First-principles data

* KLi2Sb in No. 225: AM05 elastic constant C44 11.27 GPa, Poisson's ratio (Hill average) 0.248, longitudinal speed of sound in a polycrystal 3.788 km/s, transverse speed of sound in a polycrystal 2.192 km/s, elastic Debye temperature 254.8 K
* K4Au4SeS3 in No. 6: r2SCAN+SOC theoretical band gap 2.19 eV
* BeHgZn2Te4 in No. 82: PBEsol elastic Debye temperature 212.0 K
* alpha-cristobalite SiO2 in No. 92, +2% biaxial strain in (110), no Poisson relaxation: DD-r2SCANH theoretical smallest direct gap 10.46 eV; vs lab value: unstrained SiO2 (P42/mnm): optical gap = 8.75 eV (single crystal, 290 K, optical absorption threshold)
* BeHgZn2S4 in No. 160: r2SCAN+D3(BJ)+SOC mean electron effective mass 0.20 m_e
* GaAlPSb in No. 156: HSE06 theoretical smallest direct gap 0.877 eV, hole mass (harmonic mean over directions) 0.189 m_e
* ZrCu2Ga2 in No. 139: HSE06 density of states within about 0.2 eV of the Fermi level 0.328 states/eV per atom
* zinc-blende ZnSe, -0.5% [110] uniaxial strain: PET-OMat-S (machine-learned potential) volume 23.6 Å³/atom; vs lab value: unstrained ZnSe (F-43m): volume = 22.55 Å³/atom (diffraction)
* TaPt6Al in No. 123: HSE06 formation energy -0.89 eV/atom
* TlHfS2Cl in No. 11: r2SCAN static dielectric constant 22.6
* Ag4CaBi2 in R-3m: LDA theoretical band gap 0.00 eV
* MgRh2In in P4/mmm: PET-OMat-S (machine-learned potential) elastic constant C44 83.63 GPa, Poisson's ratio (Hill average) 0.281, longitudinal speed of sound in a polycrystal 5.047 km/s, transverse speed of sound in a polycrystal 2.785 km/s, elastic Debye temperature 366.2 K